| formula | space group | system | observed | functional | remark | result |
|---|---|---|---|---|---|---|
| Li₂InAlSeS₃ | P1 | +1.6% biaxial strain in the (001) plane, other dimensions held | - | DFT (PBEsol) | - | energy relative to the unstrained structure 2.830 meV/atom; average in-plane stress (tensile positive) 1.258 GPa |
| Heusler-type Mn₃Si | - | - | volume = 11.71 Å³/atom (diffraction) | MACE-MPA-0 (machine-learned potential) | - | average volume per atom 11 A^3/atom |
| YAgOS | R-3m | on the lattice of YAgOSe | - | DFT (PBEsol) | without LO-TO splitting | highest Γ-point phonon frequency 459 cm⁻¹ |
| CsCl-type YAl | - | - | - | GW (G₀W₀@PBEsol) | - | electronic density of states near the Fermi level (within about 0.2 eV) 0.360 states/eV per atom; ⟨vF⟩ 6.224 10⁵ m/s |
| YNiGa | P-6m2 | - | - | optPBE-vdW | - | average volume per atom 19 A^3/atom |
| Zr₃Mo | Cmmm | - | - | DFT (PBEsol) | - | electronic density of states near the Fermi level (within about 0.2 eV) 1.229 states/eV per atom |
| NaKSeS | P3m1 | - | - | MACE-MPA-0 (machine-learned potential) | - | average volume per atom 30 A^3/atom |
| Hf₂Ru | I4/mmm | - | - | SCAN | - | calculated VBM–CBM gap 0.0 eV |
| KLaS₂ | R-3m | +3% uniaxial strain along [1-100], other dimensions held | - | PBEsol+D3 | - | wavenumber of the lowest-lying optical phonon at the Brillouin zone centre (negative if imaginary) 89.97 cm⁻¹ |
| Ta₂WTiC₄ | Cmmm | - | - | DFT (r2SCAN) | - | electronic density of states near the Fermi level (within about 0.2 eV) 0.297 states/eV per atom |
| CaZn | Cmcm | - | - | AM05 | - | electronic density of states near the Fermi level (within about 0.2 eV) 0.808 states/eV per atom; ⟨vF⟩ 4.595 10⁵ m/s |
| BaPt₂As | I-42d | -3% uniaxial strain along [110], other dimensions held | - | DFT (r2SCAN) | - | calculated VBM–CBM gap 0.0 eV |